Simulation summary

## Zn2SiO4-III (Pnma)
r²SCAN results
average volume per atom: 12.4 Å³ per atom
experiment: Zn2SiO4 (R-3): volume = 12.42 Å³/atom (diffraction)

## ZnAlPO (Pca2_1)
r2SCAN+rVV10 results
average volume per atom: 16.0 Å³ per atom

## Al2WO6 (P42/mnm), no spin
r2SCAN+rVV10 results
average volume per atom: 9.6 Å³ per atom

## Zn3InBi3 (P3)
r2SCAN+rVV10 results
average volume per atom: 26.6 Å³ per atom

## indium vanadate (C2/c)
r²SCAN results
average volume per atom: 12.3 Å³ per atom
experiment: InVO4 (Cmcm): volume = 13.53 Å³/atom (diffraction)

## Ti2RuO (P4/mmm)
r²SCAN results
average volume per atom: 13.4 Å³ per atom

## B33 nitinol
r²SCAN results
average volume per atom: 13.5 Å³ per atom
experiment: TiNi (P21/m): volume = 13.69 Å³/atom (diffraction)

## Pb3TiO6 (Cmc2_1)
r2SCAN+rVV10 results
average volume per atom: 15.2 Å³ per atom

## LaAlSiS5 (Pna21)
r2SCAN+rVV10 results
average volume per atom: 21.4 Å³ per atom

## Cu5AgP2 (P-4)
r2SCAN+rVV10 results
average volume per atom: 13.2 Å³ per atom

## BaCa2V18O48 (P-1)
r2SCAN+U results
average volume per atom: 13.9 Å³ per atom

## Ba2GeO3 (P2_1/m)
r²SCAN results
average volume per atom: 19.2 Å³ per atom